Calculated properties

crystal & space group & case & theory & remark & result & measured \\
\hline
Al₃Ga₃InSb₇ & R3m, No. 160 & - & DFT-HSE06 & - & calculated E_g 0.7 eV & - \\
NiSc₃ & Cmcm, No. 63 & - & DFT-r2SCAN & - & maximum first-shell Sc–neighbour separation r_max 2.625 Å & - \\
Ga₂HgRhSr & P4/mmm, No. 123 & - & SevenNet-0 (machine-learned potential) & - & average volume per atom 25 Å³ per atom & - \\
CaScAg2Ge2 & P-3m1 & - & MACE-MPA-0 (machine-learned potential) & - & bulk elastic modulus 64 GPa & - \\
Sn₄Ta₂Sc & I4/mmm, No. 139 & - & DFT-r2SCAN & - & E_form 0.1 eV per atom & - \\
Mo₂Y₂O₇ & Fd-3m, No. 227 & uniaxially strained by +1.6% along [001], zero transverse strain & DFT-r2SCAN & - & mean nearest-neighbor separation 2.088 Å; shortest Y–neighbor distance in the first coordination shell 2.237 Å; maximum first-shell Y–neighbour separation r_max 2.488 Å & - \\
InSb & Cmcm, No. 63 & (010)-plane biaxial strain: +0.5% & DFT-r2SCAN & - & unit cell dimension a 6.108 Å; b-axis lattice constant 6.148 Å; c-axis lattice parameter 18.50 Å; theoretical density 6.784 g/cm^3; mean nearest-neighbor separation 2.971 Å; shortest Sb–neighbor distance in the first coordination shell 2.857 Å & unstrained InSb (zincblende, F-43m): density 5.8 g/cm³ (300 K) \\
NbRb₂I₆ & Fm-3m, No. 225 & - & DFT-r2SCAN & - & E_form -1.2 eV per atom & - \\
W₄Nb₂TaHf & C2/m, No. 12 & - & RPA@r2SCAN & - & E_form 0.0 eV per atom & - \\
GaAlCr₄ & Cmmm, No. 65 & - & DFT-r2SCAN & - & DOS within ~0.2 eV of E_F 0.761 states/eV per atom & - \\
MoNb₃Hf₂N₆ & Amm2, No. 38 & - & MACE-MPA-0 (machine-learned potential) & - & average volume per atom 11 Å³ per atom & - \\
CoV₂Ti & Immm, No. 71 & - & MACE-MPA-0 (machine-learned potential) & without LO-TO splitting & ω_max(Γ) 263 cm⁻¹ & - \\
In₂Al₃As₃Bi₂ & Imm2, No. 44 & fixed In₂Al₃As₃Sb₂ cell & DFT-HSE06 & - & calculated smallest valence-to-conduction band gap at the same k-point 0.430 eV & - \\
BeZrIrAl & P-43m & - & PET-OMat-S (machine-learned potential) & - & average volume per atom 15 Å³ per atom & - \\
SnLa₂CaO₆ & R-3, No. 148 & - & WC & - & electron effective mass m* 0.57 m_e & - \\
GeSi₅N₈ & F-43m, No. 216 & - & DFT-PBEsol & - & hole effective mass (harmonic mean over directions) 0.767 m_e & - \\
AcLaBa₂O₄Br₂ & Amm2, No. 38 & - & B3LYP & - & calculated smallest valence-to-conduction band gap at the same k-point 4.792 eV; median photon energy hν for optical transitions 9.815 eV & - \\
NbSe₂ & Pa-3, No. 205 & - & rev-vdW-DF2 & - & average volume per atom 22 Å³ per atom & NbSe2 (P-6m2): volume 22.24 Å³/atom (diffraction) \\
HfZr3Co4Pd4In4 & P-43m & - & DFT-PBEsol & - & average volume per atom 16 Å³ per atom & - \\
Al₄GaFe₇ & P-3m1, No. 164 & - & DFT-PBEsol & - & calculated E_g 0.0 eV & - \\
Na₂CsSb & Fm-3m, No. 225 & - & evGW0@r2SCAN & - & calculated smallest valence-to-conduction band gap at the same k-point 2.041 eV & - \\
Pt8Al & I4/mmm & -3% uniaxial strain along [001], other dimensions held & DFT-r2SCAN & - & DOS within ~0.2 eV of E_F 0.830 states/eV per atom; strain-induced change in total energy 14.48 meV atom⁻¹; σ_uniaxial (tensile > 0) -10.77 GPa & - \\
t-VLaO₄ & - & - & DFT-HSE06 & - & unit cell dimension a 7.461 Å; c-axis lattice parameter 6.517 Å; theoretical density 4.648 g/cm^3; mean nearest-neighbor separation 1.832 Å; shortest La–neighbor distance in the first coordination shell 2.477 Å; maximum first-shell La–neighbour separation r_max 2.542 Å & a = 7.458, c = 6.542 Å (X-ray diffraction) \\
ZnAg₂Pt₆ & Fmmm, No. 69 & - & DFT-r2SCAN & - & calculated E_g 0.0 eV & - \\